DFT results

crystal	symmetry	case	theory	remark	result	experiment
Ag3Mn	Imma	-	r2SCAN	-	volume per atom 16.9 Å^3/atom	-
FeN	P63mc	-	r2SCAN	-	dω/dP of the highest-frequency Γ-point mode 3.26 cm⁻¹ per GPa; −∂ln ω/∂ln V of the highest-frequency phonon at Γ 0.92; pressure-induced shift rate of the highest-frequency Raman peak 4.90 cm⁻¹ per GPa; lowest Grüneisen coefficient of Brillouin-zone-centre vibrations with frequencies exceeding 50 cm⁻¹ -1.16; bulk modulus from hydrostatic compression 166 GPa	-
MgNiO3	R-3	(10-17) face, without spin polarization	r2SCAN+rVV10	-	surface energy 1.95 J/m^2	-
Mg2Zn2RuMo5N10	P63/mmc	-	r2SCAN	-	mass density 7.66 g cm⁻³; energy relative to competing phases 112 meV/atom; cohesion energy 5.00 eV per atom; electronic DOS g(EF) 0.09 per eV per atom	-
HfO12V4	Pbcn	-	r2SCAN	-	heat of formation -2.67 eV per atom	-
Dy6ReO12	P21/c	-	r2SCAN	without scattering by spins	κL along a at room temperature (BTE, r2SCAN) 3.52 W/mK; BTE-calculated b-direction phonon thermal conductivity κph at room temperature in r2SCAN 4.43 W/mK; lattice thermal conductivity along [001] at room temperature obtained by solving the BTE with r2SCAN force constants 3.24 W/mK; isotopically pure average lattice thermal conductivity at room temperature (r2SCAN, BTE) 3.68 W/mK; r2SCAN-BTE phonon thermal conductivity at room temperature, maximised over all directions 4.43 W/mK	-
MgNiO2	Imma	-	r2SCAN+U	-	modulus of elasticity in shear 123 GPa; Young's modulus 303 GPa	-
massicot (OPb)	-	-	r2SCAN	-	calculated VBM–CBM gap 2.55 eV	band gap = 2.8 eV (massicot (β), approximate value)
Tl3AlSiO5	P213	temperature: 300	Boltzmann equation in PET-MAD, on a structure that the potential relaxed and DFT didn't	-	average fractional linewidth Γ/ω at room temperature from the phonon BTE with an ML potential 8.50 %	-
TiB2O5	R3m	-	r2SCAN+U	-	magnetic moment per atom 0.00 μB/atom	-
enargite (AsCu3S4)	-	-	r2SCAN	-	calculated VBM–CBM gap 0.16 eV	band gap = 1.24 eV
BiInNa	P4/nmm	-	r2SCAN+rVV10	-	calculated VBM–CBM gap 0.00 eV	-